[r2SCAN+D3] hexagonal LaBr3: average volume per atom = 31.1 Å³/atom [measured: volume 30.98 Å³/atom (diffraction)]
[optB86b-vdW] barium niobium oxide Ba5Nb4O15 (P-3m1, #164): average volume per atom = 14.3 Å³/atom [measured: volume 14.28 Å³/atom (298 K, diffraction)]
[r2SCAN0] body-centered cubic Li: average volume per atom = 21.2 Å³/atom [measured: volume 21.61 Å³/atom (293 K, diffraction)]
[rev-vdW-DF2] NaBO2 (R-3c, #167): average volume per atom = 10.9 Å³/atom [measured: volume 11.08 Å³/atom (diffraction)]
[HSE06] Na2Ti6O13 (C2/m): average volume per atom = 12.1 Å³/atom [measured: volume 12.20 Å³/atom (diffraction)]
[vdW-DF2] PtCu3 (Pm-3m): average volume per atom = 14.3 Å³/atom
[PET-OMat (a learned potential that was trained on PBE), at its own relaxed structure and not DFT's] rhodium silicide Rh2Si (Pnma, #62): average volume per atom = 13.4 Å³/atom
[HSE06] intermetallic HfAu3 (Pmmn, #59): average volume per atom = 18.0 Å³/atom
[r2SCAN+D4] Ni3TeO6 (R3, #146): average volume per atom = 10.3 Å³/atom [measured: volume 10.34 Å³/atom (diffraction)]
[r2SCAN+D3] perovskite KCuF3 (I4/mcm, #140): average volume per atom = 13.1 Å³/atom [measured: volume 13.49 Å³/atom (diffraction)]
[r2SCAN0] C40 VSi2 (P6422, #181): average volume per atom = 12.2 Å³/atom [measured: volume 12.82 Å³/atom (diffraction)]
[r2SCAN+D3] K2Sn2S5 (C2/c): average volume per atom = 26.1 Å³/atom
[optB88-vdW] Ba5(BO3)3F (Pnma, #62): average volume per atom = 16.1 Å³/atom [measured: volume 16.12 Å³/atom (293 K, diffraction)]
[revTPSS] rutile IrO2: average volume per atom = 10.7 Å³/atom [measured: volume 10.68 Å³/atom (diffraction)]
[revTPSS] ScSI (Pmmn, #59): average volume per atom = 36.6 Å³/atom
[vdW-DF2] Bi2Hg3S2Cl8 (C2/m, #12): average volume per atom = 29.8 Å³/atom [measured: volume 26.40 Å³/atom (293 K, diffraction)]
[rVV10] α-NaFeO2-type KBiSe2: average volume per atom = 31.1 Å³/atom [measured: volume 30.22 Å³/atom (298 K, diffraction)]
[PBEsol, at 300 K with vibrations, on the crystal relaxed again in that] tungsten boride W5B21 (P63/m, #176): average volume per atom = 8.5 Å³/atom
[r2SCANh] Cs2In2(Te4O10)(TeO3)2 (P-1, #2): average volume per atom = 18.4 Å³/atom [measured: volume 17.95 Å³/atom (298 K, diffraction)]
[SCAN] BaPd(IO3)4 (P1, #1): average volume per atom = 16.6 Å³/atom [measured: volume 16.60 Å³/atom (293 K, diffraction)]
[PBE+D3] tetragonal BaO2 (I4/mmm): average volume per atom = 16.6 Å³/atom [measured: volume 16.33 Å³/atom (diffraction)]
[RPBE] rhodochrosite (MnCO3): average volume per atom = 11.1 Å³/atom [measured: volume 10.32 Å³/atom (diffraction)]
[HSEsol] Na3Li(SO4)2·6H2O (R3c, #161): average volume per atom = 9.4 Å³/atom
[PBE] sodium oxide Na2O2 (P-62m, #189): average volume per atom = 12.8 Å³/atom [measured: volume 12.48 Å³/atom (diffraction)]
[HSE06] Mg2Si (Fm-3m): average volume per atom = 21.2 Å³/atom [measured: volume 21.34 Å³/atom (diffraction)]
[PBE0] braunite (Mn7SiO12): average volume per atom = 10.4 Å³/atom [measured: volume 10.38 Å³/atom (diffraction)]
[RPBE] α-GaTe (remark: it relaxed far from the starting structure): average volume per atom = 42.1 Å³/atom [measured: volume 29.94 Å³/atom (diffraction)]
[rev-vdW-DF2] orthorhombic SiSe2: average volume per atom = 27.8 Å³/atom [measured: volume 28.25 Å³/atom (diffraction)]
[HSE06+D3] frohbergite (FeTe2): average volume per atom = 20.1 Å³/atom [measured: volume 21.44 Å³/atom (diffraction)]
[PBE] 2H-GaS: average volume per atom = 25.1 Å³/atom [measured: volume 21.57 Å³/atom (diffraction)]
[HSE06+D3] GdVO4 (I41/amd): average volume per atom = 13.4 Å³/atom [measured: volume 13.86 Å³/atom (293 K, diffraction)]
[revPBE+D3] Cu2MnAl Heusler alloy (Fm-3m, #225): average volume per atom = 12.2 Å³/atom [measured: volume 13.17 Å³/atom (diffraction)]